copper disulphide (Pa-3), Se at the S position, 1/16 substitution
functional: AM05
remark: doubtful: it includes the strain energy of another functional's geometry
substitution energy: 0.12 eV

InGa2As2Sb (P3m1), (11-20) surface, 6.3 Å film
functional: GGA-PBEsol
E$_{vac}$ − E$_{CBM}$: 4.70 eV

Ga$_5$AlSb$_2$As$_4$ (P1)
functional: MACE-MPA-0+D3(BJ) (machine-learned potential)
ΔH$_f$: -0.24 eV/atom

(001)-oriented CoNiGeSi surface (P2$_1$/m), 5.9 Å thin film
functional: PET-OMat-S (machine-learned potential)
surface energy per unit area: 1.39 J/m^2

Sr$_2$CaGa$_3$Ge$_3$H$_3$ (R3)
functional: GGA-PBEsol
orientationally averaged effective hole mass (harmonic average): 0.194 m₀
polycrystalline shear modulus in the Voigt-Reuss-Hill approximation: 42.60 GPa
Hill-averaged Young's modulus: 101.0 GPa
highest Gamma-point phonon wavenumber of the calculated cell: 1158 1/cm
excess enthalpy over a mechanical mixture of P3m1 CaGaGeH and P3m1 SrGaGeH: 1.389 meV/atom
Hill-averaged Poisson ratio: 0.185

HfZr$_2$C$_3$ (hafnium zirconium carbide) (Immm)
functional: LDA
density of states N(E) averaged over approximately E$_F$ ± 0.4 eV: 0.160 states/eV per atom

WMoO$_6$ (tungsten molybdenum oxide) (Pmc2$_1$), isolated sheet, 3-layer
functional: rVV10
remark: doubtful
E$_{vac}$ − E$_{CBM}$: 8.57 eV

CaF2 (Fm-3m), neutral F vacancy, 24-atom cell, Ca-rich
functional: PET-OMat-S (machine-learned potential)
formation energy E$_f$: 0.88 eV

metallic silver (Im-3m)
functional: GGA-PBEsol
cell volume per atom: 16.8 Å³/atom
observed: Ag (Fm-3m): volume 17.06 Å³/atom (diffraction)

NbNiAl2 (I-4m2), (100) surface, 7.5 Å film
functional: GGA-PBEsol
surface energy per unit area: 2.01 J/m^2

InGaSe$_2$ (indium gallium selenide) (P-3m1), isolated sheet, 2-layer
functional: MACE-MPA-0+D3(BJ) (machine-learned potential)
cleavage energy: 0.31 J/m^2

Ge$_2$BiSb$_3$Te$_8$ (P1), B at the Ge position (site 2 of 2), 1/4 substitution
functional: r²SCAN
remark: doubtful: it includes the strain energy of another functional's geometry
substitution energy: 1.44 eV

In$_2$TeSe (P6$_3$mc)
functional: SevenNet-l3i5+D3(BJ) (machine-learned potential)
wavenumber of the lowest-lying optical phonon at the Brillouin zone centre (negative if imaginary): 16.08 1/cm

monoclinic lithium metaborate
functional: HSE06@PBE
calculated widest band gap in the vicinity of the Fermi level: 7.450 eV
calculated E$_{gap}$ (HOMO-LUMO): 7.450 eV
observed: optical gap 7.56 eV (vacuum-UV transmission cutoff)

InLiO (P4/mmm), (110) surface, 6.2 Å film
functional: LDA
surface energy per unit area: 0.66 J/m^2

Mo$_3$WS$_4$Te$_4$, isolated sheet
functional: r²SCAN
remark: doubtful
E$_{vac}$ − E$_{CBM}$: 4.88 eV

SnPbSTe (R3m)
functional: GGA-PBE
cell volume per atom: 30.1 Å³/atom

SnCuO$_2$ (tin copper oxide) (P4mm)
functional: r2SCAN+D3(BJ)
cell volume per atom: 16.0 Å³/atom

CdSnSi$_2$O$_7$ (C2)
functional: PBE+D3
remark: doubtful: it includes the strain energy of another functional's geometry
ΔH$_f$: -2.21 eV/atom

(010)-oriented Ti$_3$NbCN$_3$ surface (Cm), 6.0 Å thin film
functional: GGA-PBEsol
work function φ: 3.63 eV

(001)-oriented tin monocarbide surface (Pnnm), 7.1 Å thin film
functional: GGA-PBEsol
surface energy per unit area: 0.73 J/m^2

zirconium triselenide (P2$_1$/m), isolated sheet, 1 monolayer
functional: LDA
calculated E$_g$ (direct): 0.495 eV

niobium monophosphide (Fdd2)
functional: GGA-PBE
unit-cell edge length a: 4.733 angstrom
lattice parameter b: 4.736 angstrom
cell parameter along the c axis: 11.42 angstrom
calculated density: 6.429 g/cc
⟨d$_{NN}$⟩: 2.541 angstrom
average distance d$_{avg}$ from Nb to the 6 nearest atoms: 2.546 angstrom
observed: NbP (tetragonal, I41md): density 6.5 g/cm³ (298 K)

LuVS4 (I41/amd), Hf substituting for V, 1 in 6
functional: GGA-PBEsol
substitution energy: -0.24 eV

CdSiAs2 (R3m)
functional: GGA-PBEsol
unit-cell edge length a: 4.099 angstrom
cell parameter along the c axis: 20.28 angstrom
calculated density: 4.902 g/cc
⟨d$_{NN}$⟩: 2.411 angstrom
minimum nearest-neighbour distance: 2.287 angstrom
observed: CdSiAs2 (chalcopyrite, I-42d): density 5.12 g/cm³ (from lattice constants)

ordered In0.25Ga0.25Al0.5Sb (R3m, no. 160), (11-20) surface plane, thickness t = 8.8 Å
functional: GGA-PBE
remark: doubtful: it includes the strain energy of another functional's geometry
surface energy per unit area: 0.43 J/m^2

Ru-Cu-Al compound Ru$_2$CuAl$_6$ (C2/m), (100) slab, 4.2 Å thin film
functional: r²SCAN
surface energy per unit area: 1.64 J/m^2

InAl2N3 (Cmc21), (110) surface, 4.9 Å film
functional: PBE0@PBE
calculated E$_{gap}$: 2.80 eV

HfWO$_4$ (hafnium tungsten oxide) (P2$_1$/c), (001) slab, 5.1 Å thin film
functional: LDA
surface energy per unit area: 1.23 J/m^2

molybdenum mononitride (P6$_3$/mmc), neutral Mo-site vacancy (site 2 of 2), 32-atom host supercell, N-rich regime
functional: PET-MAD-S 1.6 (machine-learned potential)
formation energy E$_f$: -1.16 eV

gallium(III) phosphate (I-4)
functional: MACE-MPA-0 (machine-learned potential)
ΔH$_f$: -2.31 eV/atom
observed: GaPO4 (trigonal, P3121): formation enthalpy -1413 kJ/mol

In2GaAs3 (Imm2), (100) surface, 8.4 Å film
functional: GGA-PBE
remark: doubtful: it includes the strain energy of another functional's geometry
surface energy per unit area: 0.44 J/m^2